compound	symmetry	system	functional	calculated E_g [eV]	expt.
GeS (germanium(II) sulfide)	-	freestanding sheet, -1.2% equibiaxial in-plane strain	DFT-r2SCAN	1.94	-
alpha-magnesium dichloride	R-3m	4 GPa	DFT (LDA)	5.56	MgCl2 (R-3m) at ambient pressure: band gap = 7.5 eV (estimated from Cl K X-ray emission and absorption spectra)
CuAg2Co9	Pm	sheared by +3% between the [100] and [010] axes	DFT-PBEsol	0.00	-
MgKAs	P4/nmm	-	GW (G₀W₀@LDA)	1.83	-